DFT results

PBEsol predicts that Mn3FeNi2Al6 (space group Cmmm, no. 65) has an enthalpy of formation of -0.41 eV per atom.

r²SCAN gives Na2HOCl (space group P21/m, no. 11) a volume of 15.1 Å³ per atom.

r²SCAN predicts that NiTi (space group P21/m, no. 11) (uniaxial strain ∥ [100]: +2%) has a volume of 13.6 Å³ per atom. In experiments on unstrained NiTi (P21/m), the volume is 13.73 Å³/atom (diffraction).

SCAN gives Li2SnI4 (space group C2/m, no. 12) a computed band gap of 2.34 eV.

HSE06 predicts that LaReSi2 (space group Cmcm, no. 63) has a min. optical phonon freq. at Γ (imag. as negative) of 58.27 cm-1.

PET-MAD-S 1.6 (machine-learned potential) predicts that Pt3CdAg (space group P2/m, no. 10) has a G_VRH of 47.63 GPa, a modulus of elasticity (Hill average) of 129.9 GPa, a largest normal-mode wavenumber at the simulation cell's Brillouin-zone center of 195.5 cm-1, a mixing energy relative to Pt3Ag2 and Pt3Cd2 in the R-3m structure of -22.46 meV atom⁻¹, a Poisson's ratio (Voigt–Reuss–Hill average) of 0.364 and a polycrystalline longitudinal sound velocity of 3.680 km/s.

LDA gives RbScTe2 (space group R-3m, no. 166) (remark: doubtful: it includes the strain energy of another functional's geometry) an enthalpy of formation of -1.25 eV per atom.

MACE-MPA-0 (machine-learned potential) predicts that CuGaAl (space group F-43m, no. 216) has a bulk modulus of 86 GPa.

PBEsol predicts that TaGe (space group P-6m2) has a mean density of states in a window of roughly ±0.2 eV centred on EF of 0.424 states/eV per atom, a ⟨vF⟩ of 6.425 10⁵ m/s, an unscreened plasma energy averaged over polarisation directions of 5.829 eV, an unscreened plasma energy in the basal plane of 5.828 eV, a c-axis unscreened plasma energy of 5.830 eV and a ρ × λ (directional average) of 11.47 10⁻¹⁶ Ω m².

MS0 predicts that GaAlSb2 (space group R3m, no. 160) ((0001)-plane biaxial strain: +2.4%) has a volume of 30.3 Å³ per atom.

N12 predicts that HfNiSi (space group P4/nmm, no. 129) (remark: without LO-TO splitting) has a highest Γ-point phonon frequency of 380 cm-1.

PBEsol gives Lu2Si2O7 (lutetium pyrosilicate) (space group C2/m, no. 12) ((100)-plane biaxial strain: +3%) a static dielectric constant ε0 of 9.3.

r²SCAN predicts that Rb2KPdCl2F4 (space group I4/m, no. 87) has an enthalpy of formation of -2.12 eV per atom.

PBEsol gives MgScInAl (space group Pmmm) a computed band gap of 0.00 eV.

PBEsol predicts that wurtzstannite copper cadmium germanium sulfide has a largest normal-mode wavenumber at the simulation cell's Brillouin-zone center of 382.4 cm-1.

HSE06 predicts that Co2AgAl3 (space group P4/mmm, no. 123) has a computed band gap of 0.00 eV.

rVV10 gives SbGaTe3 (space group P21/m, no. 11) a G_VRH of 12.32 GPa, a modulus of elasticity (Hill average) of 32.61 GPa and a Poisson's ratio (Voigt–Reuss–Hill average) of 0.323.

B3LYP predicts that ilmenite nickel titanate (uniaxial strain ∥ [0001]: -0.5%) (remark: not the ground state) has a maximum site-projected spin moment of 1.711 μ_B, a ΔE vs. the undeformed cell of 0.196 meV atom⁻¹ and a uniaxial tensile stress (negative in compression) of -1.191 GPa. As measured, unstrained NiTiO3 (R-3) has an ordered moment of 2.25 μB (powder, for Ni, neutron diffraction).

r²SCAN predicts that cubic barium fluoride (under biaxial strain of +1.6% in the (110) plane, other dimensions fixed) (remark: without LO-TO splitting) has a highest Γ-point phonon frequency of 235 cm-1. In the lab, unstrained BaF2 (fluorite, Fm-3m) shows a highest zone-centre phonon of 240.9 cm⁻¹ (single crystal, 300 K, Raman spectroscopy).

SevenNet-l3i5 (machine-learned potential) predicts that MnPtNi4 (space group Cmmm, no. 65) (uniaxial strain ∥ [100]: -0.75%) (remark: without LO-TO splitting) has a highest Γ-point phonon frequency of 244 cm-1.

r²SCAN predicts that Ca4AsSeSCl (space group I-4m2, no. 119) (uniaxially strained by +1% along [100], zero transverse strain) has a static dielectric constant ε0 of 12.2.

HISS gives CrB-type HfPt a computed band gap of 0.00 eV.

PBEsol gives LaY2CuO6 (space group Pm, no. 6) a largest normal-mode wavenumber at the simulation cell's Brillouin-zone center of 657.3 cm-1.

LDA predicts that VCrB (space group Ima2) has a mean density of states in a window of roughly ±0.4 eV centred on EF of 0.649 states/eV per atom.